Simulation summary

| Crystal | Space group | Method | Remark | Result | experiment |
|---|---|---|---|---|---|
| orthorhombic AuBa2Ge | Cmcm, No. 63 | DFT (r2SCAN) | - | average atomic basin volume of barium from Bader analysis 31.1 Å3; average atomic basin volume of gold from Bader analysis 43.7 Å3; average atomic basin volume of germanium from Bader analysis 36.9 Å3 | - |
| LiAlCr4Te8 | F-43m | r2SCAN+rVV10 | - | Cr-projected spin moment magnitude from a calculation with spin-orbit coupling 3.14 μB; Te-projected spin moment magnitude from a calculation with spin-orbit coupling 0.13 μB; total spin moment (SOC included) 12.01 μB per formula unit | - |
| Ba2CoReO6 | Fm-3m | r2SCAN+U | - | hydrostatic pressure coefficient of the energy gap -2.1 meV/GPa; theoretical V(dE_g/dV) 0.30 eV; theoretical slope of the minimum direct gap vs. ln(V/V0) 0.30 eV; fractional change in magnetic moment per fractional change in volume 0.10; modulus of hydrostatic compression 141 GPa | - |
| rhombohedral CdKCs3Cl6 | R-3c, No. 167 | r2SCAN+rVV10 | - | cell volume per atom 33 Å3/atom | - |
| Ba3Sn5 | Cmcm | DFT (r2SCAN) | - | average atomic basin volume of barium from Bader analysis 30.4 Å3; average atomic basin volume of tin from Bader analysis 38.7 Å3 | - |
| Tm | R-3m | DFT (r2SCAN) | metallic, and in good metals electrons carry most of the heat | ratio of bulk to shear moduli (K/G) 1.43; longitudinal acoustic velocity 3.08 km s⁻¹; transverse speed of sound 1.85 km s⁻¹; average speed of sound 2.05 km s⁻¹; Debye characteristic temperature 196 K; minimal lattice thermal conductivity (k_min) 0.39 W/(m·K) | Tm (P63/mmc): longitudinal speed of sound 3.02 km/s, transverse speed of sound 1.77 km/s; Tm (phase not stated): Debye temperature 200 K (from elastic constants, at 0 K) |
| marinite lithium manganese sulfate | - | r2SCAN+U | - | magnetic moment per atom 0.0 μ_B/atom | - |
| hexagonal InAuSm | P-62m, No. 189 | DFT (r2SCAN) | - | worst-axis ρ0λ 51.9 ×10⁻¹⁶ Ω m² | - |